Computed values

zirconium(IV) sulfide in R3̄m, rhombohedral, pressure: 1 GPa by TASK → calculated Eg 1.39 eV; vs experiment: ZrS2 (1T octahedral layered, P-3m1) at ambient pressure: band gap 1.68 eV
SnSb₂Te₄ in R3̄m, rhombohedral by r2SCAN+rVV10 → formation energy per atom -0.17 eV per atom; vs experiment: formation enthalpy -143.6 kJ/mol (298 K, EMF measurements)
Rb₂CaCl₂I₂ in I4/mmm, tetragonal, -1% equibiaxial strain in (001) by PET-MAD-S 1.6 (machine-learned potential) → volume 37.8 Å³/atom
Al₂SiO₅ in Cmcm, orthorhombic by r2SCAN+D3(BJ) → εs 11.0; vs experiment: Al2SiO5 (sillimanite, Pnma): static permittivity 11 (298 K)
La6AsP3Se2 in C2, +1.6% biaxial strain in the (100) plane by HSE06 hybrid DFT → N(E) within ~0.4 eV of EF 0.280 states/eV per atom, E_strain 5.523 meV atom⁻¹, average in-plane stress (tensile positive) 1.947 GPa
Zn₂SSe in P4̄m2, tetragonal, pressure: 1.5 GPa by Stillinger-Weber (force field) (remark: without LO-TO splitting) → ω_max(Γ) 461 1/cm
Cd₂MnI₂Cl₄ in C2/m, monoclinic by r2SCAN+rVV10 → volume 28.8 Å³/atom
Cd₂Mg₂HgZnS₆ in Cm, monoclinic by r2SCAN+D4 → volume 23.3 Å³/atom